DFT results

DFT (PBE) predicts that BaFe3NiC in P6/mmm has a formation enthalpy of 0.3 eV atom⁻¹. DFT (PBEsol) gives Ni3 Te2 in P21/m, #11 (ε_biax = +0.5% in the (001) plane) a density of states N(E) averaged over approximately EF ± 0.2 eV of 0.820 states/eV per atom, a strain energy of 0.360 meV per atom and a mean in-plane stress (negative in compression) of 0.819 GPa. PET-OMat-S (machine-learned potential) gives Co3 Cu3 In1 Ni1 in P-6m2, #187 a lowest zone-center optical phonon frequency (negative if imaginary) of 66.65 1/cm. DFT (PBE) gives Ag4 Ga1 La2 Zn1 in R-3m, #166 a formation enthalpy of -0.2 eV atom⁻¹. DFT (PBEsol) predicts that an atomically thin sheet of Mo1 Nb1 S1 Se3 (remark: doubtful) has an electron work function of 5.6 eV. DFT-LDA predicts that rhombohedral InSe (-3% axial strain in the [0001] direction) has a V/N of 27 A^3/atom. DFT (PBEsol) predicts that BaCdW2O8 in I-4 (remark: doubtful) has a mh* (harmonic average over directions) of 2.331 m_e. DFT-LDA gives spinel MgV2O4 in Fd-3m (remark: not the ground state) a magnetization M of 0.5 μ_B/atom. DFT (PBE) gives Co2 Fe2 Ni3 in I4mm, #107 a magnetization M of 1.5 μ_B/atom. PET-OMat-S (machine-learned potential) predicts that VPtSi in F-43m (on the lattice of VRuSi) has a G_VRH of 33.65 GPa, a Young's modulus (Voigt–Reuss–Hill average) of 95.58 GPa, an elastic constant C11 of 219.2 GPa, an elastic constant C12 of 190.1 GPa, an elastic constant C44 of 58.30 GPa and a Poisson's ratio (Hill) of 0.420. LAK predicts that In2 N1 Sb1 in R3m, #160 (using the In2NAs cell parameters) has a density of states N(E) averaged over approximately EF ± 0.2 eV of 0.292 states/eV per atom and a mean magnitude of the group velocity on the Fermi surface of 4.311 10⁵ m/s. DFT-LDA predicts that rock-salt TiN in Fm-3m has a formation enthalpy of -2.2 eV atom⁻¹. When TiN (Fm-3m) is measured, the formation enthalpy is -80 kcal/mol (298 K). PBE+U gives As2 Ca1 O10 V2 in Fdd2, #43 a V/N of 13 A^3/atom. DFT (PBEsol) predicts that Fe2Co3Ni3 in P-4m2 (+4.5% shear strain between [110] and [001]) has an average nearest-neighbor distance ⟨dNN⟩ of 2.407 Å, a shortest bond length from Co to its first coordination sphere of 2.402 Å and a longest center-to-vertex distance in the Co coordination polyhedron of 2.503 Å. optB88-vdW gives O4 Si1 Zr1 in F-43m, #216 a formation enthalpy of -3.1 eV atom⁻¹. When O4 Si1 Zr1 (zircon, I41/amd) is measured, the formation enthalpy is -2033.4 kJ/mol (298 K). DFT (PBEsol) gives Ti3Mo3C2O4 in P-3m1 a formation enthalpy of -1.0 eV atom⁻¹. PET-OMat-S (machine-learned potential) predicts that C2 Cr1 Mo1 Te2 in P2/m, #10 has a lowest zone-center optical phonon frequency (negative if imaginary) of -387.1 1/cm. DFT (PBE) gives Fe1 Mn1 Ni5 Pd1 in Amm2, #38 a lattice parameter a of 3.612 Å, a cell parameter along the b axis of 7.242 Å, a c lattice constant of 7.278 Å, a density of 8.909 g cm⁻³, an average nearest-neighbor distance ⟨dNN⟩ of 2.500 Å and a shortest bond length from Ni to its first coordination sphere of 2.469 Å. PET-OMAD-S (machine-learned potential) gives Ag3 Cu3 Sn2 in Pmm2, #25 a V/N of 16 A^3/atom. WC predicts that Cr2HfAlN4 in P2/m has a magnetization M of 0.6 μ_B/atom. DFT-LDA predicts that L10 NiFe in P4/mmm (started as Cmmm) has a V/N of 10 A^3/atom. As measured, it has a volume of 11.49 Å³/atom (diffraction). MEAM (force field) predicts that Co9 Fe1 in P-6m2, #187 (remark: without LO-TO splitting) has a highest optical phonon frequency at Γ of 291 1/cm. DFT (PBEsol) gives TaNbP2 in P4/mmm a formation enthalpy of -0.6 eV atom⁻¹. DFT (PBEsol) gives Al3 Ga1 Mg2 O8 in Cm, #8 (-2.4% axial strain in the [010] direction) a lattice parameter a of 16.91 Å, a cell parameter along the b axis of 3.038 Å, a c lattice constant of 5.473 Å, a density of 3.883 g cm⁻³, an average nearest-neighbor distance ⟨dNN⟩ of 1.898 Å and a shortest bond length from O to its first coordination sphere of 1.754 Å.